RuW2Ti3 (P4/mmm) | optB88-vdW | V/N 15.5 Å^3/atom
Cr4NbZr (F-43m) | DFT (LDA) | V/N 13.7 Å^3/atom
InKI2 (R3m) | SevenNet-l3i5 (machine-learned potential) | V/N 45.7 Å^3/atom
Al2YSc2N5 (R3m) | DFT-PBEsol | V/N 10.6 Å^3/atom
wolframite WNiO4 | SevenNet-0 (machine-learned potential) (remark: not the ground state) | V/N 11.2 Å^3/atom; vs experiment: volume = 10.65 Å³/atom (diffraction)
tetragonal perovskite TiBaO3 | WC | V/N 12.7 Å^3/atom; vs experiment: volume = 12.85 Å³/atom (diffraction)
ZrTiGe2O8 (Immm), at 2.5 GPa | PET-OMat-S (machine-learned potential) | V/N 10.7 Å^3/atom
Mo3W (C2/m) | EAM (force field) | V/N 15.8 Å^3/atom